Calculated properties

Q: What does PET-MAD-S 1.6 (machine-learned potential) give for IrPTe [Pca21, orthorhombic]?
A: The frequency of the lowest Γ-point optical mode (negative values denote imaginary frequencies) is 106.9 1/cm, the direction-averaged lattice contribution to the thermal conductivity at 300 K is 30.08 W/mK and the mean phonon thermal conductivity κ_ph at 300 K, excluding phonon-isotope scattering is 32.27 W/mK.

Task: estimate the PBEsol result for In4P3Bi [P-43m, cubic] (fixed In4As3Bi cell).
Answer: frequency of the lowest Γ-point optical mode (negative values denote imaginary frequencies) 48.93 1/cm

Q: What does PBEsol give for La2Pt4ZnAg3 [C222, orthorhombic]?
A: The frequency of the lowest Γ-point optical mode (negative values denote imaginary frequencies) is 36.71 1/cm.

Task: estimate the PET-MAD-S 1.6 (machine-learned potential) result for Ba3PdO4 [I4/mmm, tetragonal].
Answer: frequency of the lowest Γ-point optical mode (negative values denote imaginary frequencies) -56.68 1/cm

Task: estimate the SevenNet-l3i5+D3(BJ) (machine-learned potential) result for pyrophyllite dehydroxylate (Al2Si4O11) (+1.5% strain applied along the [010] axis).
Answer: frequency of the lowest Γ-point optical mode (negative values denote imaginary frequencies) 79.36 1/cm

Task: estimate the r²SCAN+D3(BJ) result for HgSbP [Cm, monoclinic] (+1.6% strain applied along the [010] axis).
Answer: frequency of the lowest Γ-point optical mode (negative values denote imaginary frequencies) 26.57 1/cm

Task: estimate the r²SCAN+D3(BJ) result for Sn3S4Se2 [C2/m, monoclinic] (-4.5% strain applied along the [010] axis).
Answer: frequency of the lowest Γ-point optical mode (negative values denote imaginary frequencies) 52.16 1/cm

Task: estimate the rVV10 result for SnGe3S4 [Pm, monoclinic] ((001) biaxial strain, ε = +1.2%).
Answer: frequency of the lowest Γ-point optical mode (negative values denote imaginary frequencies) 41.35 1/cm

Task: estimate the r2SCAN result for InGaPSb [R3m, rhombohedral].
Answer: frequency of the lowest Γ-point optical mode (negative values denote imaginary frequencies) 46.13 1/cm

Q: What does HISS give for BaSrCuAg [F-43m]?
A: The frequency of the lowest Γ-point optical mode (negative values denote imaginary frequencies) is 51.66 1/cm.

Task: estimate the PET-MAD-S 1.6+D3(BJ) (machine-learned potential) result for cinnabar-phase cadmium telluride (-0.5% strain applied along the [1-100] axis).
Answer: frequency of the lowest Γ-point optical mode (negative values denote imaginary frequencies) 22.71 1/cm

Q: What does r2SCAN give for Ca6S5Se [C2/m, monoclinic] (ε = -3% along [100], all other strain components zero)?
A: The frequency of the lowest Γ-point optical mode (negative values denote imaginary frequencies) is 130.3 1/cm, the ε_∞ (isotropic average) is 4.741 and the orientationally averaged refractive index in the long-wavelength limit is 2.178.

Task: estimate the N12 result for Ti6InBi [Pm-3].
Answer: frequency of the lowest Γ-point optical mode (negative values denote imaginary frequencies) 70.06 1/cm

Q: What does r2SCAN give for NiSn [P63/mmc, hexagonal] (fixed AuSn cell)?
A: The frequency of the lowest Γ-point optical mode (negative values denote imaginary frequencies) is 45.94 1/cm.

Q: What does MACE-MPA-0 (machine-learned potential) give for Al2In2PAsSb2 [Fmm2]?
A: The frequency of the lowest Γ-point optical mode (negative values denote imaginary frequencies) is 59.35 1/cm.

Q: What does PBEsol give for ZnPd2Cu [Fm-3m, cubic] ((110) biaxial strain, ε = -0.8%)?
A: The frequency of the lowest Γ-point optical mode (negative values denote imaginary frequencies) is 161.2 1/cm.

Q: What does PBEsol give for NaScO2 [I41/amd, tetragonal]?
A: The frequency of the lowest Γ-point optical mode (negative values denote imaginary frequencies) is 120.0 1/cm, the direction-averaged lattice contribution to the thermal conductivity at 300 K is 6.024 W/mK, the lattice thermal conductivity κ_⊥ (normal to c) at 300 K is 6.832 W/mK, the κ_L,c(300 K) is 4.410 W/mK and the mean phonon thermal conductivity κ_ph at 300 K, excluding phonon-isotope scattering is 6.026 W/mK.

Task: estimate the r2SCAN result for SrCaNCl [R3m, rhombohedral].
Answer: frequency of the lowest Γ-point optical mode (negative values denote imaginary frequencies) 117.5 1/cm, ε_∞ (isotropic average) 4.313 and orientationally averaged refractive index in the long-wavelength limit 2.077

Q: What does r2SCAN give for iron monosilicide (FeSi) [P6/mmm, hexagonal] (fixed FeGe cell)?
A: The frequency of the lowest Γ-point optical mode (negative values denote imaginary frequencies) is 169.6 1/cm.

Q: What does MACE-MPA-0 (machine-learned potential) give for Mg3RuGa3Ge2 [P-62m, hexagonal]?
A: The frequency of the lowest Γ-point optical mode (negative values denote imaginary frequencies) is 83.48 1/cm.

Q: What does HISS give for ScMn2Si2 [I4/mmm, tetragonal] (remark: doubtful)?
A: The frequency of the lowest Γ-point optical mode (negative values denote imaginary frequencies) is 172.7 1/cm.

Task: estimate the HSE06 result for InAl3P4 [Pmm2, orthorhombic].
Answer: frequency of the lowest Γ-point optical mode (negative values denote imaginary frequencies) 85.95 1/cm

Task: estimate the r²SCAN+D3(BJ) result for strontium stannate (SrSnO3) [Imma, orthorhombic] ([010]–[100] shear strain: +2.25%).
Answer: frequency of the lowest Γ-point optical mode (negative values denote imaginary frequencies) 59.35 1/cm, ε_∞ (isotropic average) 3.948 and orientationally averaged refractive index in the long-wavelength limit 1.987

Task: estimate the LDA result for MoBiAs [C2/m, monoclinic].
Answer: frequency of the lowest Γ-point optical mode (negative values denote imaginary frequencies) 55.34 1/cm

Task: estimate the PBEsol result for BaIn2P2 [R-3m, rhombohedral].
Answer: frequency of the lowest Γ-point optical mode (negative values denote imaginary frequencies) 58.21 1/cm

Q: What does PET-OMAD-S (machine-learned potential) give for NaLiBe2Sb2 [P-3m1, trigonal]?
A: The frequency of the lowest Γ-point optical mode (negative values denote imaginary frequencies) is 48.55 1/cm.

Q: What does HSE06 give for Cd3ZnS3Te [Pm, monoclinic] ((010) biaxial strain, ε = -0.5%)?
A: The frequency of the lowest Γ-point optical mode (negative values denote imaginary frequencies) is 43.78 1/cm.

Q: What does N12 give for MgHgS2 [R3m, rhombohedral]?
A: The frequency of the lowest Γ-point optical mode (negative values denote imaginary frequencies) is 53.89 1/cm.

Task: estimate the r2SCAN result for TlSe-type thallium indium ditelluride (at 1.5 GPa).
Answer: frequency of the lowest Γ-point optical mode (negative values denote imaginary frequencies) 23.87 1/cm, direction-averaged lattice contribution to the thermal conductivity at 300 K 0.655 W/mK, lattice thermal conductivity κ_⊥ (normal to c) at 300 K 0.397 W/mK, κ_L,c(300 K) 1.173 W/mK and mean phonon thermal conductivity κ_ph at 300 K, excluding phonon-isotope scattering 0.659 W/mK
When TlInTe2 (I4/mcm) at ambient pressure is measured, the thermal conductivity is 0.5 W/(m K) (295 K). When TlInTe2 (TlSe type, I4/mcm) at ambient pressure is measured, the thermal conductivity is 0.5 W/(m K).

Q: What does PBEsol give for MgY3N [Pm-3m]?
A: The frequency of the lowest Γ-point optical mode (negative values denote imaginary frequencies) is 118.5 1/cm.

Task: estimate the PET-MAD-S 1.6 (machine-learned potential) result for ScAlN2 [P4/mmm, tetragonal] ((001) biaxial strain, ε = -0.8%).
Answer: frequency of the lowest Γ-point optical mode (negative values denote imaginary frequencies) 135.7 1/cm

Q: What does r2SCAN give for Al2SbAs [P4/mmm, tetragonal] (+1.2% strain applied along the [110] axis)?
A: The frequency of the lowest Γ-point optical mode (negative values denote imaginary frequencies) is -99.90 1/cm.